{"compound": "ordered In0.75Al0.25N", "space_group": "Pm", "system": "silicon substituting for aluminum, 1 in 4", "method": "r²SCAN", "theoretical widest band gap in the vicinity of the Fermi level [eV]": 0.620, "theoretical HOMO-LUMO gap [eV]": 0.000}
{"compound": "rhombohedral GeSe", "space_group": "R3m", "system": "neutral vacancy on the germanium sublattice, 32-atom cell", "method": "LDA", "theoretical widest band gap in the vicinity of the Fermi level [eV]": 0.219, "theoretical HOMO-LUMO gap [eV]": 0.000, "observed": "undoped GeSe (Pnma): band gap 1.08 eV (indirect)"}
{"compound": "tetradymite-type Sb2SeTe2", "space_group": "R-3m", "system": "neutral vacancy on the selenium sublattice, 35-atom cell", "method": "PBE0", "remark": "doubtful: the step to a band edge, which was taken from another method's bands, may not hold here", "theoretical widest band gap in the vicinity of the Fermi level [eV]": 1.089, "theoretical HOMO-LUMO gap [eV]": 1.089, "observed": "undoped Sb2SeTe2 (R-3m): band gap 0.34 eV (296 K, optical transmission)"}
{"compound": "AlN", "system": "sheet", "method": "SCAN", "theoretical widest band gap in the vicinity of the Fermi level [eV]": 3.437, "theoretical HOMO-LUMO gap [eV]": 3.437}